C2 Mn1 W1 (P63/mmc), constrained to the MnWN2 lattice; MGGAC (remark: doubtful); spin polarization near the Fermi level: 11.04 %
hexagonal La2O2S (P-3m1), +3% biaxial strain parallel to (0001); B3PW91; theoretical VBM–CBM gap: 4.56 eV
Se5 Sn4 Te1 Zn2 (P3m1); PET-OMAD-S (machine-learned potential); lowest ω_opt(Γ) (< 0 if imaginary): 15.40 1/cm
C4H12Br4FeAs (F-43m), pressurized to 3 GPa; r²SCAN+rVV10; net magnetic moment μ: 0.23 μB per atom
C24H12 (P21/c), pressurized to 4 GPa; M06-2X; theoretical VBM–CBM gap: 4.78 eV; vs measured: C24H12 (P21/c): optical gap = 2.8 eV (film, 100 nm, electron energy-loss spectroscopy)
Ag1 Au1 In2 Te4 (I-42m); r2SCAN; reflectance at 589 nm: 28.61 %; refractive index n (λ = 589 nm): 3.010; extinction coefficient κ (λ = 589 nm): 0.887; refractive index n (λ = 193 nm): 1.300; extinction coefficient κ (λ = 193 nm): 2.151
TiNb6In (Amm2); r2SCAN; density of states N(E) averaged over approximately E_F ± 0.2 eV: 0.903 states/eV per atom
C20H10N2 (P-1), at 3 GPa; LDA; electron band mass: 2.10 m_e
Pb1 Te2 Zn1 (R-3m), pressurized to 1.5 GPa; LDA; density of states N(E) averaged over approximately E_F ± 0.2 eV: 0.257 states/eV per atom; average Fermi velocity: 6.863 10⁵ m/s
Hf1 Ir4 Ti1 Zn2 (I-4m2), +1.6% biaxial strain parallel to (001); PBEsol; V/N: 14.6 Å^3/atom
Mo1 N2 Ti1 (P-3m1); optB86b-vdW (remark: doubtful); average Fermi velocity: 3.315 10⁵ m/s
C1 Mn2 (P63/mmc), constrained to the Mn2N lattice; HISS; theoretical VBM–CBM gap: 0.00 eV
LuY2Fe9 (R-3m); SOGGA; density of states N(E) averaged over approximately E_F ± 0.4 eV: 1.038 states/eV per atom; spin polarization near the Fermi level: -10.82 %; maximum site-projected spin moment: 1.895 Bohr magnetons
Pt1 S3 Se3 Zr2 (R3); vdW-DF-cx; V/N: 22.5 Å^3/atom
Co1 Ni2 Pt1 Si4 (Pm), -2% [100] uniaxial strain; MS2; theoretical VBM–CBM gap: 0.00 eV
C1 Te2 (P42/mnm), pressurized to 1.5 GPa; B3PW91; theoretical VBM–CBM gap: 1.29 eV